Computed values

* PbHfN2 (space group P3m1): PBE+D3(BJ) density 8.856 g/cm^3, average nearest-neighbor distance ⟨dNN⟩ 2.119 Å, length of lattice vector a 3.494 Å, length of lattice vector c 7.336 Å, average distance from the Hf site to its 4 nearest neighbors 2.064 Å
* C15 NbCo2 (space group Fd-3m), -1.5% biaxial strain in the (001) plane: PBE density 9.379 g/cm^3, average nearest-neighbor distance ⟨dNN⟩ 2.477 Å, d_min(Nb–first shell) 2.751 Å, longest Nb bond length in the first coordination shell 2.895 Å, strain component in the direction normal to (001) 1.471 %
* AlB₃P₄ (space group Imm2): PBE+D3(BJ) density 2.264 g/cm^3, average nearest-neighbor distance ⟨dNN⟩ 1.910 Å, length of lattice vector a 3.336 Å, b-axis lattice constant 13.49 Å, length of lattice vector c 5.975 Å, average distance from the P site to the atoms in its nearest-neighbour shell 1.911 Å
* InAlN2 (space group P3m1): PBE density 5.308 g/cm^3, average nearest-neighbor distance ⟨dNN⟩ 1.969 Å, length of lattice vector a 3.337 Å, length of lattice vector c 5.508 Å, average distance from the In site to its 4 nearest neighbors 2.139 Å
* Al₂AsBi (space group R3m): PBEsol density 5.162 g/cm^3, average nearest-neighbor distance ⟨dNN⟩ 2.539 Å, length of lattice vector a 4.245 Å, length of lattice vector c 20.90 Å, average distance from the Bi site to its 4 nearest neighbors 2.684 Å
* Sc₂BN₃ (space group P3m1): r²SCAN density 3.312 g/cm^3, average nearest-neighbor distance ⟨dNN⟩ 1.827 Å, length of lattice vector a 3.318 Å, length of lattice vector c 15.02 Å, average distance from the Sc site to its 4 nearest neighbors 2.056 Å
* Ge₂SbGaSe₅ (space group P3m1): rev-vdW-DF2 density 5.737 g/cm^3, average nearest-neighbor distance ⟨dNN⟩ 2.736 Å, length of lattice vector a 3.937 Å, length of lattice vector c 15.78 Å, average distance from the Se site to the atoms in its nearest-neighbour shell 2.800 Å
* Ag₃Br₂I (space group P6̄m2): PBEsol density 6.844 g/cm^3, average nearest-neighbor distance ⟨dNN⟩ 2.879 Å, length of lattice vector a 4.101 Å, length of lattice vector c 10.17 Å, average distance from the Ag site to its 6 nearest neighbors 2.913 Å
* CuTe (space group P6₃/mmc): PBEsol density 6.576 g/cm^3, average nearest-neighbor distance ⟨dNN⟩ 2.507 Å, length of lattice vector a 4.244 Å, length of lattice vector c 18.57 Å, average distance from the Te site to the atoms in its nearest-neighbour shell 2.563 Å [experimental value: CuTe (orthorhombic, Pmmn): density 7.09 g/cm³ (298 K)]
* RuNiAl4 (space group R-3m): PBEsol density 4.700 g/cm^3, average nearest-neighbor distance ⟨dNN⟩ 2.465 Å, length of lattice vector a 4.037 Å, length of lattice vector c 20.11 Å, average distance from the Al site to its 10 nearest neighbors 2.717 Å
* pyrite-type PtSb₂ (space group Pa3̄): PBEsol density 10.81 g/cm^3, average nearest-neighbor distance ⟨dNN⟩ 2.676 Å, length of lattice vector a 6.459 Å, average distance from the Sb site to its 4 nearest neighbors 2.711 Å [experimental value: density 10.964 g/cm³ (300 K), a = 6.428 Å]
* BiTiLa₂O₆ (space group P4/mmm): PBEsol density 7.199 g/cm^3, average nearest-neighbor distance ⟨dNN⟩ 2.158 Å, length of lattice vector a 4.209 Å, length of lattice vector c 8.213 Å, average distance from the Bi site to its 6 nearest neighbors 2.155 Å
* C15 V₂Zr (space group Fd3̄m): PBEsol density 6.709 g/cm^3, average nearest-neighbor distance ⟨dNN⟩ 2.714 Å, length of lattice vector a 7.258 Å, average distance from the V site to its 6 nearest neighbors 2.566 Å [experimental value: density 6.4 g/cm³, a = 7.45 Å]
* ZnCdSe₂ (space group P3m1): r²SCAN density 5.404 g/cm^3, average nearest-neighbor distance ⟨dNN⟩ 2.522 Å, length of lattice vector a 4.160 Å, length of lattice vector c 27.53 Å, average distance from the Se site to its 4 nearest neighbors 2.562 Å
* ZnCaGeSe₃ (space group P6̄): PBE density 4.538 g/cm^3, average nearest-neighbor distance ⟨dNN⟩ 2.681 Å, length of lattice vector a 6.907 Å, length of lattice vector c 3.676 Å, average distance from the Zn site to its 6 nearest neighbors 2.722 Å
* Hf₃GeO₈ (space group Pmmm): r²SCAN density 8.694 g/cm^3, average nearest-neighbor distance ⟨dNN⟩ 2.007 Å, length of lattice vector a 3.134 Å, b-axis lattice constant 6.660 Å, length of lattice vector c 6.736 Å, average distance from the Hf site to its 6 nearest neighbors 2.063 Å
* PbCsF₃ (space group Amm2): PBE density 5.691 g/cm^3, average nearest-neighbor distance ⟨dNN⟩ 2.600 Å, length of lattice vector a 4.926 Å, b-axis lattice constant 9.700 Å, length of lattice vector c 9.701 Å, closest interatomic contact involving lead 2.454 Å [experimental value: PbCsF3 (Pm-3m): density 6 g/cm³]
* cubic BaSnO3 (space group Pm-3m): PBEsol density 7.201 g/cm^3, average nearest-neighbor distance ⟨dNN⟩ 2.232 Å, length of lattice vector a 4.123 Å, average distance from the Sn site to its 6 nearest neighbors 2.062 Å [experimental value: density 7.23 g/cm³ (cubic, calculated from lattice constant), a = 4.108 Å (cubic perovskite)]
* NbTaCN (space group Pmm2): PBE density 11.09 g/cm^3, average nearest-neighbor distance ⟨dNN⟩ 2.247 Å, length of lattice vector a 2.872 Å, b-axis lattice constant 3.013 Å, length of lattice vector c 5.189 Å, average distance from the Nb site to its 6 nearest neighbors 2.253 Å
* Al₃BiO₆ (space group Pm): PBE density 5.222 g/cm^3, average nearest-neighbor distance ⟨dNN⟩ 1.824 Å, length of lattice vector a 6.281 Å, b-axis lattice constant 3.066 Å, length of lattice vector c 6.758 Å, angle β between the conventional lattice vectors a and c 109.5 °
* In₇PAs₆ (space group R3m): PBE density 5.228 g/cm^3, average nearest-neighbor distance ⟨dNN⟩ 2.656 Å, length of lattice vector a 4.353 Å, length of lattice vector c 74.58 Å, average distance from the In site to its 4 nearest neighbors 2.665 Å
* monoclinic ZrO2 (space group P21/c): r²SCAN density 5.768 g/cm^3, average nearest-neighbor distance ⟨dNN⟩ 2.089 Å, length of lattice vector a 5.157 Å, b-axis lattice constant 5.228 Å, length of lattice vector c 5.335 Å, angle β between the conventional lattice vectors a and c 99.40 ° [experimental value: density 5.73 g/cm³ (baddeleyite, single crystal, approximate, natural mineral), a = 5.147, b = 5.205, c = 5.319 Å (powder XRD, on the paper's own axes)]
* ZrCu2Hg (space group Fm-3m): PBE density 10.55 g/cm^3, average nearest-neighbor distance ⟨dNN⟩ 2.777 Å, length of lattice vector a 6.413 Å, average distance from the Hg site to its 8 nearest neighbors 2.777 Å
* TiZrPb₂O₆ (space group Pmm2), Pm before optimization: PBEsol density 7.935 g/cm^3, average nearest-neighbor distance ⟨dNN⟩ 2.036 Å, length of lattice vector a 4.011 Å, b-axis lattice constant 7.940 Å, length of lattice vector c 4.268 Å, closest interatomic contact involving lead 2.475 Å